Computed values

| compound | space group | case | method | remark | result | expt. |
|---|---|---|---|---|---|---|
| MgCdSe2 | Cm | - | DFT-PBEsol | - | V/N 27.1 Å³/atom | - |
| TaNb2Si6 | C222 | - | DFT-PBEsol | - | E_form -0.64 eV/atom | - |
| CrTiSi3C5 | P3m1 | +1% biaxial strain in the (0001) plane, other dimensions held | DFT (r2SCAN) | - | maximum local spin moment 1.963 Bohr magnetons; energy relative to the unstrained structure 3.440 meV per atom; direction-averaged in-plane stress σip (positive for tension) 4.886 GPa | - |
| CaRuSi2 | P4/mmm | - | PET-OMAD-S (machine-learned potential) | - | E_form -0.47 eV/atom | - |
| InSnBr3 | C2/m | - | PET-MAD-S 1.6 (machine-learned potential) | - | E_form -0.90 eV/atom | - |
| alpha-Ti | P63/mmc | +2.4% biaxial strain in the (10-10) plane | DFT (r2SCAN) | - | density of states within about 0.2 eV of the Fermi energy 1.029 states/eV per atom; mean Fermi speed 2.890 10⁵ m/s; energy relative to the unstrained structure 12.61 meV per atom; direction-averaged in-plane stress σip (positive for tension) 4.565 GPa | - |
| Al4PAs2Sb | R3m | - | DFT (r2SCAN) | - | V/N 23.8 Å³/atom | - |
| AgH3NBr | P21/m | - | TM | - | V/N 13.1 Å³/atom | volume = 13.75 Å³/atom (100 K, diffraction) |
| P2SSe2 | R-3m | - | HSE06+D3 | - | mass density 4.290 g/cm^3; average nearest-neighbor distance ⟨dNN⟩ 2.486 angstrom; a-axis lattice constant 3.524 angstrom; lattice parameter c 27.20 angstrom; average distance from the P site to its 6 nearest neighbors 2.506 angstrom | - |
| CaAl2O4 | P21/m | uniaxially strained by +2.4% along [100] | DFT-PBEsol | - | calculated Eg (direct) 5.085 eV | - |
| In5P2As3 | Cm | - | DFT (r2SCAN) | - | minimum optical phonon frequency ω_min at the Γ point (imaginary modes negative) 51.49 cm-1 | - |
| CuInSnTe3Se | P1 | - | PET-OMAD-S (machine-learned potential) | without LO-TO splitting | highest optical phonon frequency at Γ 200 cm-1 | - |
| ScBi2SbS6 | P1 | - | DFT (r2SCAN) | doubtful | mh* (harmonic average over directions) 1.018 m_e | - |
| Cd3Zn2Se4Te | Cm | P = 4 GPa | DFT-PBEsol | without LO-TO splitting | highest optical phonon frequency at Γ 242 cm-1 | - |
| CuTlSe2 | P-4m2 | - | PET-OMAD-S (machine-learned potential) | - | B0 56 GPa | - |
| Ba2RhPd | R3m | +2.25% uniaxial strain along [1-100] | optB88-vdW | - | density of states within about 0.2 eV of the Fermi energy 0.679 states/eV per atom; mean Fermi speed 2.596 10⁵ m/s | - |